{"formula": "NaBiSe2", "sg": "R-3m", "xc": "DFT-PBEsol", "remark": "without LO-TO splitting", "maximum zone-center phonon frequency (no LO-TO splitting) [cm^-1]": 167}
{"formula": "wurtzite CuCl", "xc": "DFT-PBEsol", "remark": "without LO-TO splitting", "maximum zone-center phonon frequency (no LO-TO splitting) [cm^-1]": 274, "measured": "CuCl (F-43m): highest zone-centre phonon = 166 cm⁻¹ (4.2 K, inelastic neutron scattering)"}
{"formula": "B1 N1", "sg": "F-43m", "case": "+3% biaxial strain in the (001) plane", "xc": "DFT-PBEsol", "remark": "without LO-TO splitting", "maximum zone-center phonon frequency (no LO-TO splitting) [cm^-1]": 1007, "measured": "unstrained B1 N1 (zinc blende (cubic), F-43m): highest zone-centre phonon = 1056 cm⁻¹ (Raman scattering)"}
{"formula": "Hg1 Se2 Te1 Zn2", "sg": "P3m1", "xc": "Stillinger-Weber (force field)", "remark": "without LO-TO splitting", "maximum zone-center phonon frequency (no LO-TO splitting) [cm^-1]": 313}
{"formula": "Ag1 Al1 Cu1", "sg": "P3m1", "xc": "DFT-r2SCAN", "remark": "without LO-TO splitting", "maximum zone-center phonon frequency (no LO-TO splitting) [cm^-1]": 292}
{"formula": "B3 BeTe", "case": "at 4 GPa", "xc": "PET-OMAD-S (machine-learned potential)", "remark": "without LO-TO splitting", "maximum zone-center phonon frequency (no LO-TO splitting) [cm^-1]": 509, "measured": "BeTe (F-43m): highest zone-centre phonon = 461 cm⁻¹ (film, Raman scattering)"}
{"formula": "CdCl2", "sg": "R-3m", "case": "+1.6% uniaxial strain along [11-20]", "xc": "PBE+D4", "remark": "without LO-TO splitting", "maximum zone-center phonon frequency (no LO-TO splitting) [cm^-1]": 220}
{"formula": "cubic ZrC", "case": "at 2 GPa", "xc": "MACE-MPA-0 (machine-learned potential)", "remark": "without LO-TO splitting", "maximum zone-center phonon frequency (no LO-TO splitting) [cm^-1]": 366, "measured": "ZrC (Fm-3m) at ambient pressure: zone-centre TO phonon = 13 THz, or 434 cm⁻¹ (zone-centre optical mode, TO and LO not distinguished)"}
{"formula": "CaAuP", "sg": "F-43m", "xc": "PET-OMAD-S (machine-learned potential)", "remark": "without LO-TO splitting", "maximum zone-center phonon frequency (no LO-TO splitting) [cm^-1]": 232}
{"formula": "Ga1 N2 Sc1", "sg": "R-3m", "xc": "PET-OMAD-S (machine-learned potential)", "remark": "without LO-TO splitting", "maximum zone-center phonon frequency (no LO-TO splitting) [cm^-1]": 628}
{"formula": "löllingite (FeAs2)", "case": "-3% uniaxial strain along [100]", "xc": "DFT-PBEsol", "remark": "without LO-TO splitting", "maximum zone-center phonon frequency (no LO-TO splitting) [cm^-1]": 357}
{"formula": "Na1 P3", "sg": "R-3m", "xc": "DFT-PBEsol", "remark": "without LO-TO splitting", "maximum zone-center phonon frequency (no LO-TO splitting) [cm^-1]": 744}
{"formula": "CaF2-type CoSi2", "case": "+0.75% uniaxial strain along [001]", "xc": "GFN1-xTB (tight binding)", "remark": "without LO-TO splitting", "maximum zone-center phonon frequency (no LO-TO splitting) [cm^-1]": 337}
{"formula": "La2 O2 Te1", "sg": "I4/mmm", "case": "+3% biaxial strain in the (001) plane", "xc": "DFT-PBEsol", "remark": "without LO-TO splitting", "maximum zone-center phonon frequency (no LO-TO splitting) [cm^-1]": 383}
{"formula": "KF", "sg": "Fm-3m", "case": "at 5 GPa", "xc": "rSCAN", "remark": "without LO-TO splitting", "maximum zone-center phonon frequency (no LO-TO splitting) [cm^-1]": 253, "measured": "KF (Fm-3m) at ambient pressure: highest zone-centre phonon = 185.8 cm⁻¹"}
{"formula": "B2 IrAl", "case": "-1.5% biaxial strain in the (001) plane", "xc": "DFT-PBEsol", "remark": "without LO-TO splitting", "maximum zone-center phonon frequency (no LO-TO splitting) [cm^-1]": 302}